[r2SCAN+rVV10] 1T-tantalum diselenide, (0001) in-plane biaxial strain of -2%: volume = 22 Å3/atom [lab value: unstrained TaSe2 (P63/mmc): volume 21.67 Å³/atom (diffraction)]
[DFT (LDA)] trigonal ordered In0.5Ga0.5AlO3 (P-3m1): volume = 10 Å3/atom
[GFN1-xTB (tight binding)] fluorite-type cobalt disilicide, (001) in-plane biaxial strain of -1.5%: volume = 14 Å3/atom [lab value: unstrained CoSi2 (Fm-3m): volume 12.87 Å³/atom (diffraction)]
[DFT-PBEsol] tetragonal NbTiN2 (P4/mmm), uniaxial strain ε = +1.6% along [001]: volume = 10 Å3/atom